First-principles data

Compound & Space group & Case & experiment & Theory & Result \\
\hline
L12 InAg$_{3}$ & - & P = 7.5 GPa & InAg3 (alloy, P63/mmc) at ambient pressure: Young's modulus = 82.3 GPa (303 K, nanoindentation) & PET-OMAD-S (machine-learned potential) & G$_{Hill}$ 30.47 GPa; polycrystalline Young's modulus (Hill) 85.19 GPa; elastic stiffness c11 157.9 GPa; elastic stiffness c12 129.5 GPa; elastic stiffness c44 50.44 GPa; Poisson's ratio (Hill) 0.398 \\
cubic InN & - & - & - & PET-OMAD-S (machine-learned potential) & G$_{Hill}$ 51.71 GPa; polycrystalline Young's modulus (Hill) 137.0 GPa; elastic stiffness c11 170.1 GPa; elastic stiffness c12 110.9 GPa; elastic stiffness c44 75.15 GPa; maximum zone-centre phonon frequency ω$_{max}$ of the modelled cell 556.7 1/cm \\
AlB2-type ScB2 & P6/mmm & at 20 GPa & ScB2 (P6/mmm) at ambient pressure: Young's modulus = 480 GPa (experiment quoted from Levchenko et al.) & PET-OMAD-S (machine-learned potential) & G$_{Hill}$ 230.5 GPa; polycrystalline Young's modulus (Hill) 532.6 GPa; elastic stiffness c11 604.2 GPa; elastic stiffness c12 95.78 GPa; elastic stiffness c13 120.4 GPa; elastic stiffness c33 451.2 GPa \\
hexagonal SnNaP & No. 186 & - & - & PET-OMAD-S (machine-learned potential) & G$_{Hill}$ 17.93 GPa; polycrystalline Young's modulus (Hill) 44.97 GPa; elastic stiffness c11 70.72 GPa; elastic stiffness c12 18.95 GPa; elastic stiffness c13 15.62 GPa; elastic stiffness c33 41.84 GPa \\
orthorhombic Sr$_{2}$Ge & No. 62 & - & - & PET-OMAD-S (machine-learned potential) & G$_{Hill}$ 21.03 GPa; polycrystalline Young's modulus (Hill) 50.41 GPa; Poisson's ratio (Hill) 0.199; isotropic aggregate V$_{P}$ 3.628 km s⁻¹; isotropic aggregate V$_{S}$ 2.225 km s⁻¹; Θ$_{D}$ (elastic) 229.6 K \\
tetragonal AgLaSb$_{2}$ & No. 129 & - & - & DFT-PBEsol & G$_{Hill}$ 35.66 GPa; polycrystalline Young's modulus (Hill) 91.57 GPa; elastic stiffness c11 120.8 GPa; elastic stiffness c12 57.17 GPa; elastic stiffness c13 53.34 GPa; elastic stiffness c33 80.98 GPa \\
rhombohedral Al$_{2}$NP & No. 160 & - & - & DFT-PBE & G$_{Hill}$ 57.23 GPa; polycrystalline Young's modulus (Hill) 146.3 GPa; elastic stiffness c11 184.3 GPa; elastic stiffness c12 63.48 GPa; elastic stiffness c13 59.91 GPa; elastic stiffness c33 263.0 GPa \\
ZrCoAs & F-43m & - & - & PET-OMAD-S (machine-learned potential) & G$_{Hill}$ 79.91 GPa; polycrystalline Young's modulus (Hill) 203.5 GPa; elastic stiffness c11 263.9 GPa; elastic stiffness c12 92.38 GPa; elastic stiffness c44 76.22 GPa; Poisson's ratio (Hill) 0.273 \\
YPb3 & Pm-3m & - & - & PET-OMAD-S (machine-learned potential) & G$_{Hill}$ 8.72 GPa; polycrystalline Young's modulus (Hill) 24.82 GPa; elastic stiffness c11 55.04 GPa; elastic stiffness c12 52.51 GPa; elastic stiffness c44 23.36 GPa; Poisson's ratio (Hill) 0.422 \\
cubic In$_{4}$SbN$_{3}$ & No. 215 & - & - & DFT-PBEsol & G$_{Hill}$ 24.00 GPa; polycrystalline Young's modulus (Hill) 66.32 GPa; maximum zone-centre phonon frequency ω$_{max}$ of the modelled cell 422.2 1/cm; InSb–InN mixing energy (F-43m endmembers as reference) 316.8 meV/atom; Poisson's ratio (Hill) 0.382; Vickers hardness H$_{V}$ from an empirical formula 3.624 GPa \\
monoclinic Mg$_{3}$Sb$_{2}$ & No. 12 & - & Mg3Sb2 (P-3m1): shear modulus = 15.7 GPa (resonant ultrasound spectroscopy), Young's modulus = 41 GPa (approximate value), longitudinal speed of sound = 3.794 km/s (polycrystal, resonant ultrasound spectroscopy), transverse speed of sound = 1.984 km/s (polycrystal, resonant ultrasound spectroscopy), Debye temperature = 241 K (single crystal, calorimetric, T^3 term of low-temperature heat capacity) & DFT-PBEsol & G$_{Hill}$ 19.35 GPa; polycrystalline Young's modulus (Hill) 50.83 GPa; Poisson's ratio (Hill) 0.313; isotropic aggregate V$_{P}$ 4.183 km s⁻¹; isotropic aggregate V$_{S}$ 2.180 km s⁻¹; Θ$_{D}$ (elastic) 245.7 K \\
trigonal Hf$_{2}$CP & No. 164 & - & - & SevenNet-0 (machine-learned potential) & G$_{Hill}$ 73.54 GPa; polycrystalline Young's modulus (Hill) 192.1 GPa; elastic stiffness c11 244.2 GPa; elastic stiffness c12 100.2 GPa; elastic stiffness c13 129.1 GPa; elastic stiffness c33 294.2 GPa \\
B2 CoAl & Pm-3m & - & Young's modulus = 294 GPa (B2) & DFT-PBEsol & G$_{Hill}$ 123.3 GPa; polycrystalline Young's modulus (Hill) 305.4 GPa; elastic stiffness c11 315.5 GPa; elastic stiffness c12 133.8 GPa; elastic stiffness c44 151.3 GPa; Poisson's ratio (Hill) 0.238 \\
InBP2 & P-4m2 & - & - & PET-OMAD-S (machine-learned potential) & G$_{Hill}$ 55.16 GPa; polycrystalline Young's modulus (Hill) 139.9 GPa; elastic stiffness c11 170.8 GPa; elastic stiffness c12 56.06 GPa; elastic stiffness c13 65.05 GPa; elastic stiffness c33 192.3 GPa \\
Lu3InC & Pm-3m & - & - & PET-OMAD-S (machine-learned potential) & G$_{Hill}$ 65.51 GPa; polycrystalline Young's modulus (Hill) 157.6 GPa; elastic stiffness c11 192.6 GPa; elastic stiffness c12 36.49 GPa; elastic stiffness c44 58.26 GPa; Poisson's ratio (Hill) 0.203 \\
orthorhombic Ti$_{3}$NbN$_{4}$ & No. 65 & - & - & MACE-MPA-0 (machine-learned potential) & G$_{Hill}$ 141.9 GPa; polycrystalline Young's modulus (Hill) 360.7 GPa; Poisson's ratio (Hill) 0.271; isotropic aggregate V$_{P}$ 8.566 km s⁻¹; isotropic aggregate V$_{S}$ 4.801 km s⁻¹; Θ$_{D}$ (elastic) 741.8 K \\